Within r2SCAN+D3(BJ)-ATM, MgCu₂SiSe₄ (No. 31) (+1.2% strain applied along the [010] axis) is found to have a V/N of 22 Å³ per atom. Measurements on unstrained MgCu2SiSe4 (Pmn21) find a volume of 21.98 Å³/atom (293 K, diffraction). Within r2SCAN-L, Ti₄C₂SbP (No. 187) is found to have an electronic DOS in a window of about ±0.2 eV centered on the Fermi energy of 0.517 states/eV per atom. Within GGA-PBEsol, Ti4Pt4Sn3Si (Amm2) (remark: doubtful) is found to have a static relative permittivity of 25. YPt₂Al₃ (No. 191) was studied in MACE-MPA-0 (machine-learned potential), where its enthalpy of formation equals -1.0 eV per atom. Within GGA-PBEsol, BaMgGe (No. 62) is found to have an enthalpy of formation of -0.5 eV per atom. Within PET-OMat-S (machine-learned potential), BaLa₂Zn₂ (No. 65) (remark: without LO-TO splitting) is found to have a highest-frequency Γ mode without LO–TO splitting of 154 1/cm. zinc-blende boron nitride was studied in r2SCAN+rVV10, where its ΔE relative to P63/mmc equals 22.18 meV/atom. SrCdBiF (No. 129) (+2% strain applied along the [110] axis) was studied in r²SCAN (remark: without LO-TO splitting), where its highest-frequency Γ mode without LO–TO splitting equals 223 1/cm. Au₃SeF₂ (No. 71) was studied in GGA-PBEsol (remark: without LO-TO splitting), where its highest-frequency Γ mode without LO–TO splitting equals 277 1/cm. BaPbF₄ (No. 123) was studied in DD-r2SCANH, where its calculated energy gap equals 7.2 eV. ilmenite-type MnNiO₃ (No. 148) (biaxial ε∥ = -1%, (0001) plane) was studied in r²SCAN, where its maximum local spin moment equals 2.529 μ_B, its energy relative to the unstrained structure equals 2.419 meV/atom and its direction-averaged in-plane stress σip (positive for tension) equals -4.199 GPa. When unstrained MnNiO3 (R-3) is measured, the ordered moment is 2.2 μB (for Mn, neutron diffraction). TiVInC (No. 186) was studied in LAK, where its V/N equals 15 Å³ per atom.